Simulation summary

sodium beryllium phosphate (NaBePO4) [Pc]
functional: r2SCAN+rVV10
formation energy per atom: -2.65 eV per atom

Cs2HgO2 [I4/mmm]
functional: r2SCAN+rVV10
volume: 27.4 Å^3/atom
measured: volume = 27.46 Å³/atom (diffraction)